Calculated properties

LaTaON2 [Imma]
functional: r2SCAN+rVV10
net magnetic moment μ: 0.00 μ_B/atom

CaPbO3 [R3c, No. 161]
functional: r2SCAN+rVV10
net magnetic moment μ: 0.00 μ_B/atom

Co7Si [Fmm2, No. 42]
functional: r²SCAN
net magnetic moment μ: 1.41 μ_B/atom

TmPtScO5 [Cm, No. 8]
functional: r²SCAN
remark: 4f moments left out
net magnetic moment μ: 0.00 μ_B/atom

Ba2GaO3 [P1, No. 1]
functional: r²SCAN
remark: the magnetic order is undecided
net magnetic moment μ: 0.08 μ_B/atom

ZnPtO2 [P-6m2, No. 187]
functional: r²SCAN
remark: the magnetic order is undecided
net magnetic moment μ: 0.00 μ_B/atom

La2NiMnO6 [P-1]
functional: r2SCAN+U
net magnetic moment μ: 0.17 μ_B/atom
measured: La2NiMnO6 (P21/c): net moment = 0.495 μB/atom (roughly, at 5 K, from the saturation magnetisation, on a polycrystal)

ScTi3Mn4 [Im-3m, No. 229]
functional: r²SCAN
net magnetic moment μ: 0.94 μ_B/atom

GaMo3O6 [P-1, No. 2]
functional: r²SCAN
net magnetic moment μ: 0.01 μ_B/atom

WBe2 [P6/mmm]
functional: r²SCAN
net magnetic moment μ: 0.00 μ_B/atom

Ru2SiO6 [Pnma, No. 62]
functional: r²SCAN
net magnetic moment μ: 0.00 μ_B/atom

ZrSn2O6 [Pca2_1, No. 29]
functional: r2SCAN+rVV10
net magnetic moment μ: 0.00 μ_B/atom

ScW4B [Pmmn, No. 59]
functional: r²SCAN
net magnetic moment μ: 0.00 μ_B/atom

Y2Zr2O7 [Amm2, No. 38]
functional: r²SCAN
net magnetic moment μ: 0.00 μ_B/atom

HfSn3 [Pmmm, No. 47]
functional: r²SCAN
net magnetic moment μ: 0.00 μ_B/atom

MgCr(CO3)2 [P-1, No. 2]
functional: HSE06+D3
net magnetic moment μ: 0.00 μ_B/atom

Mn3Be [Pm-3n, No. 223]
functional: revTPSS
net magnetic moment μ: 0.00 μ_B/atom

ZnGeN2 [P-4m2, No. 115]
functional: r²SCAN
net magnetic moment μ: 0.00 μ_B/atom

Cs2Zn3Sn2 [R-3m, No. 166]
functional: r²SCAN
net magnetic moment μ: 0.00 μ_B/atom

Ni2Se3 [P6_3/mmc, No. 194]
functional: r2SCAN+rVV10
remark: the magnetic order is undecided
net magnetic moment μ: 0.00 μ_B/atom

Ti2GaSi [I4_1md, No. 109]
functional: r²SCAN
net magnetic moment μ: 0.00 μ_B/atom

BaNiTeO6 [P312, No. 149]
functional: r2SCAN+U
net magnetic moment μ: 0.00 μ_B/atom

GdZrO4 [P1, No. 1]
functional: r²SCAN
remark: the magnetic order is undecided
net magnetic moment μ: 0.00 μ_B/atom

Ca3TiOS4 [P-1, No. 2]
functional: r²SCAN
net magnetic moment μ: 0.00 μ_B/atom

Si3PCl [Pmn2_1, No. 31]
functional: r2SCAN+rVV10
net magnetic moment μ: 0.00 μ_B/atom

TiAsTe [Immm, No. 71]
functional: r2SCAN+rVV10
net magnetic moment μ: 0.00 μ_B/atom

LiLa2V3O6(CO3)2 [P-1, No. 2]
functional: r²SCAN
remark: the magnetic order is undecided
net magnetic moment μ: 0.10 μ_B/atom

Ti3O5 [Cmc2_1, No. 36]
functional: r2SCAN+U
net magnetic moment μ: 0.00 μ_B/atom

BiCdTe [R-3m, No. 166]
functional: optB86b-vdW
net magnetic moment μ: 0.00 μ_B/atom

MnCo2Ge2 [P-3m1, No. 164]
functional: r²SCAN
net magnetic moment μ: 0.00 μ_B/atom

Tl2Hg3Te4 [Pmc2_1, No. 26]
functional: r2SCAN+rVV10
net magnetic moment μ: 0.00 μ_B/atom

Mo2CoAs3 [R-3c, No. 167]
functional: r2SCAN+rVV10
net magnetic moment μ: 0.00 μ_B/atom